First-principles data

[GGA-PBE] Cs2LiInI6 (space group P4/mmm), at 0.5 GPa (remark: doubtful): average DOS within approximately ±0.2 eV of the Fermi level = 0.234 states/eV per atom
[PET-OMAD-S (machine-learned potential)] HfIn3N4 (space group Pm-3m): isotropic shear modulus μ (Hill approximation) = 93.46 GPa, isotropic Young's modulus in the Voigt–Reuss–Hill (VRH) scheme = 239.8 GPa, elastic stiffness c11 = 301.0 GPa, elastic stiffness c12 = 125.5 GPa, elastic stiffness c44 = 97.50 GPa
[EAM (force field)] PtAgCu3 (space group R3m): bulk modulus B = 125 GPa
[r²SCAN] Ni6GeSi (space group P4/mmm) (remark: doubtful): average DOS within approximately ±0.2 eV of the Fermi level = 0.496 states/eV per atom
[r2SCAN+rVV10] Pb3SO6 (space group Cmcm): formation energy = -1.48 eV/atom; vs measured: Pb3SO6 (phase not stated): formation enthalpy = -344 kcal/mol (298 K)
[GFN1-xTB (tight binding)] Pb7SSe3Te3 (space group Cm) (remark: without LO-TO splitting): highest-frequency Γ mode without LO–TO splitting = 240 1/cm
[GGA-PBE] ZrSnS4, two-dimensional (2D) nanosheet: calculated minimum direct energy gap = 0.865 eV
[rev-vdW-DF2] Sc2GeSb2Te7 (space group P-3m1): cell volume per atom = 30.7 Å³/atom
[r2SCAN+rVV10] W3MoSe4Te4 (space group Pm), +1.2% shear strain between [001] and [010]: energy difference ΔE with respect to the unstrained lattice = 0.154 meV per atom, shear stress σ_s = 0.166 GPa
[PET-OMat-S (machine-learned potential)] TiMoAlC (space group P-3m1), at 2 GPa: lowest optical phonon frequency at Γ (imaginary shown as negative) = 90.34 1/cm
[revTPSS] MgCd4Zn3O8 (space group Pm), -1.2% uniaxial strain parallel to [001]: calculated band-gap energy = 0.26 eV
[TPSS] CaCu5 (space group P6/mmm): average DOS within approximately ±0.2 eV of the Fermi level = 0.403 states/eV per atom
[GGA-PBEsol] W2MoO9 (space group Cmmm), -2.25% uniaxial strain parallel to [010]: cell volume per atom = 14.8 Å³/atom
[GGA-PBE] YFe5 (space group P6/mmm), under biaxial strain of -3% in the (0001) plane: net magnetic moment μ = 1.39 Bohr magnetons per atom
[r²SCAN] Mg2Sn3O5 (space group R3m): average DOS within approximately ±0.2 eV of the Fermi level = 0.102 states/eV per atom
[MEAM (force field)] TiN, +1.5% uniaxial strain parallel to [111]: energy difference ΔE with respect to the unstrained lattice = 3.040 meV per atom, stress along the uniaxial loading direction (positive for tension) = 6.797 GPa
[SevenNet-l3i5 (machine-learned potential)] NaMn2InS4 (space group I-42m): lowest optical phonon frequency at Γ (imaginary shown as negative) = 78.72 1/cm
[PBE+D3(BJ)] MoSSe (space group P-6m2), under biaxial strain of +1.2% in the (0001) plane: reciprocal of the direction-averaged inverse hole effective mass = 0.725 m_e, energy difference ΔE with respect to the unstrained lattice = 3.759 meV per atom, average in-plane normal stress (+ tensile, − compressive) = 2.888 GPa
[GGA-PBE] HfNbGe2O8 (space group I-4): cell volume per atom = 10.5 Å³/atom
[mBJ] ordered In0.25Al0.75N (space group Cm), +1% uniaxial strain parallel to [001] (remark: doubtful): reciprocal of the direction-averaged inverse hole effective mass = 1.242 m_e
[MS2] InGaBi2 (space group P4/mmm): calculated band-gap energy = 0.00 eV
[PW91] Cu6InSn (space group P4/mmm), under biaxial strain of +1% in the (001) plane (remark: doubtful): energy difference ΔE with respect to the unstrained lattice = 1.398 meV per atom
[GGA-PBEsol] HfTiVN3 (space group P-3m1), ordered P-3m1 structure with 0% unlike-atom pairs: average DOS within approximately ±0.4 eV of the Fermi level = 0.503 states/eV per atom, ΔE relative to the P3m1 configuration = 4.330 meV per atom
[rev-vdW-DF2] SnZnS2 (space group R-3m): calculated minimum direct energy gap = 0.754 eV
[GGA-PBE] Zr2WGe6 (space group C222), +3% shear, axes [100] and [010]: average DOS within approximately ±0.2 eV of the Fermi level = 0.298 states/eV per atom, energy difference ΔE with respect to the unstrained lattice = 4.376 meV per atom, shear stress σ_s = 2.745 GPa
[PET-OMAD-S (machine-learned potential)] PdPtCo2O4 (space group C2/m): cell volume per atom = 10.1 Å³/atom
[GFN1-xTB (tight binding)] GaN (space group P63/mmc): total energy per atom referenced to the wurtzite (B4) structure = 429.5 meV per atom
[PW91] CsCl-type NiAl: elastic stiffness c44 = 114.9 GPa, Drude plasma energy ħω_p averaged over directions = 7.175 eV, (ρλ)_avg over directions = 7.365 10⁻¹⁶ Ω m², Poisson's ratio (Hill) = 0.307, longitudinal sound velocity v_l (polycrystalline) = 6.574 km s⁻¹, S-wave velocity of the polycrystalline material = 3.468 km s⁻¹; vs measured: C44 = 116 GPa, Poisson's ratio = 0.31 (CsCl type (B2))
[GGA-PBE] Zr2Ge2SeO (space group P4mm), same cell size and shape as Zr2Ge2SO: average distance from each atom to its closest neighbor = 2.551 Å, ⟨d⟩ from the Se site to its 5 NNs = 2.677 Å
[GGA-PBEsol] Hf (space group Im-3m) (remark: doubtful: the cell is unstable against strain in DFT): elastic stiffness c11 = 79.56 GPa, elastic stiffness c12 = 119.2 GPa, elastic stiffness c44 = 51.85 GPa
[SCAN] AlBN2 (space group P3m1): reciprocal of the direction-averaged inverse hole effective mass = 0.784 m_e
[WC] NbAs (space group I41md), under biaxial strain of +2% in the (001) plane: energy difference ΔE with respect to the unstrained lattice = 13.26 meV per atom, average in-plane normal stress (+ tensile, − compressive) = 5.878 GPa